DFT results

According to r2SCAN meta-GGA, a Ca₂Pd₆Sb(100) slab (C2/m, no. 12) (14.2 Å film) has a work function of 3.9 eV. According to DFT (PBEsol), BaSr₃Mg₄Ag₄ (Amm2, no. 38) has a formation energy of -0.2 eV per atom. According to DFT-LDA, a (110)-cut slab of NbO (about 10 Å thick) has a theoretical band gap of 0.0 eV. According to DFT (PBEsol), a neutral nickel vacancy (V_Ni) in Ta₂Rh₅Ni (Pbam, no. 55) (32-atom cell, from the pure elements) has a formation energy of 2.5 eV. At the DFT (PBEsol) level, a NaHoS₂(101̄0) slab (R3̄m, no. 166) (4.5 Å film) (remark: not the ground state) shows a largest spin moment on one atom of 3.794 μB. At the r2SCAN meta-GGA level, Mn9Si2Ge (P-3m1) shows a density of 6.687 g/cm³, a mean distance to the nearest neighbour of 2.612 Å, a lattice constant a of 5.265 Å, a lattice constant c of 6.447 Å, a mean distance from Ge to its 12 nearest neighbours of 2.647 Å and a mean distance from Si to its 12 nearest neighbours of 2.625 Å. According to DFT-LDA, a Ni₃Si(100) slab (I4/mmm, no. 139) (8.7 Å film) has a density of states within about 0.2 eV of the Fermi level of 1.066 states/eV per atom. At the r2SCAN meta-GGA level, a selenium dopant on an arsenic site (Se_As) (8-fold site) in KCd₄As₃ (R3̄m, no. 166) (1 in 12) shows a lattice constant a of 4.525 Å, a lattice constant c of 36.15 Å, a mean distance from the doped site to its 8 nearest neighbours of 3.034 Å and a change in volume per atom of 1.051 %. According to r2SCAN meta-GGA, Rb2WClBr5 (I4mm) has a volume of 32 Å³ per atom. According to HSEsol, SrRuO3 (R-3c) has a largest spin moment on one atom of 1.268 μB. As measured, SrRuO3 (Pnma) has an ordered moment of 1.4 μB (for Ru, neutron powder diffraction). According to rMS-RPBEl, an indium dopant on a silicon site (In_Si) (site 4 of 7) in MoSi₇C₈ (P3m1, no. 156) (14.3% In) has a density of states within about 0.4 eV of the Fermi level of 0.164 states/eV per atom. According to DFT (PBEsol), a (110) film of WCr3 (about 8 Å thick) has a work function of 4.9 eV.